Calculated properties

Compound  Symmetry  Case  experiment  Theory  Remark  Result
YNiCuZn  R3m  -  -  vdW-DF-C09  -  formation energy -0.3 eV/atom
Fe₂AlGe  P4/mmm  -  -  PBEsol  -  elastic constant C11 379.2 GPa; elastic constant C12 106.1 GPa; elastic constant C13 151.6 GPa; elastic constant C33 339.3 GPa; elastic constant C44 133.6 GPa; Poisson's ratio (Hill average) 0.269
Na₅NCl₂  R-3m  -  -  PBEsol  -  elastic constant C44 15.46 GPa; Poisson's ratio (Hill average) 0.254; longitudinal speed of sound in a polycrystal 4.691 km/s; transverse speed of sound in a polycrystal 2.694 km/s; elastic Debye temperature 323.0 K
EuMoCoP₂  I-4m2  on the lattice of EuFeCoP2  -  PBEsol  -  lowest optical phonon at the zone centre (negative if imaginary) 131.4 cm⁻¹
CuGeSb  P2₁3  -  -  PET-OMAD-S (machine-learned potential)  without LO-TO splitting  highest zone-center phonon frequency 214 cm-1
tetragonal platinum(II) sulfide  -  -  band gap = 0.64 eV (thermal gap)  PBE0  -  computed band gap 2.3 eV
MgAg₂GeS₄  I-4  -  -  HSE06  -  computed band gap 2.5 eV
VW₃CN₃  Pmm2  -  -  PBEsol  -  elastic Debye temperature 648.6 K
Li₅PS  P4/mmm  -  -  DD-RSH-CAM  -  computed smallest direct gap 3.242 eV
1T-niobium ditelluride  -  -  -  vdW-DF3-opt1  -  density of states within about 0.4 eV of the Fermi level 0.621 states/eV per atom
BaAu2HfSe3S  P1  on the lattice of BaAg2HfSe3S  -  PBEsol  doubtful  mean electronic relative permittivity 9.179; long-wavelength refractive index (mean over directions) 3.030
YSeO3F  P21/m  -1.5% uniaxial strain along [100]  -  r2SCAN  -  longest distance from Y to its first shell of neighbours 2.403 Å; mean transverse strain 0.374 %
InPtPd₂  P4/mmm  -  -  r2SCAN  -  resistivity from phonons at 300 K (in the basal plane) 12.84 μΩ cm; resistivity from phonons at 300 K (along c) 9.909 μΩ cm; electron-phonon coupling constant λ 0.274; electrons' mean free path at 300 K 10.77 nm
VWO5  Amm2  -  -  PBEsol+DMFT  -  largest lasting moment of a d shell in the paramagnet 0.656 μB; largest instantaneous moment of a d shell 1.559 μB; mass enhancement of the quasiparticles 2.192
Mo2IrNi  Pmmm  -  -  BEEF-vdW  -  lowest optical phonon at the zone centre (negative if imaginary) 123.6 cm⁻¹
3R-molybdenum diselenide  R3m  +1.5% uniaxial strain along [1-100], other dimensions held  MoSe2 (R3m): optical gap = 1.54 eV (nanostructure, 1 layer, photoluminescence)  optB86b-vdW  -  computed band gap 0.8 eV
Sn2AsPS6  R3  -  -  r2SCAN+rVV10  doubtful: the cell and its end members may not have kept one structure  energy of mixing from SnPS3 and SnAsS3 in the R-3 structure 0.676 meV/atom
CaLaCuGa  F-43m  -  -  HSEsol  -  bulk modulus 52 GPa
TaNb₂Au₆  R-3m  at 6 GPa  -  PBEsol  -  lowest optical phonon at the zone centre (negative if imaginary) 54.22 cm⁻¹
ordered In₀.₇₅Ga₀.₂₅Se  R3m  -  -  TPSS  -  computed smallest direct gap 0.507 eV
MoCl₆  P-31m  at 0.5 GPa  -  HSE06+D3  -  lowest optical phonon at the zone centre (negative if imaginary) 55.80 cm⁻¹
Au₂CdI₄  I-42m  on the lattice of Ag2CdI4  -  HSE06  -  computed smallest direct gap 1.894 eV
AgSc₃As₂Se₂  P-4m2  -  -  r2SCAN  -  density 4.098 g/cm³; mean distance to the nearest neighbour 2.609 Å; lattice constant a 4.317 Å; lattice constant c 11.97 Å; mean distance from the Sc site to its 4 nearest neighbours 2.617 Å
GaSi2HS  P3m1  -  -  HSE06  -  computed band gap 2.0 eV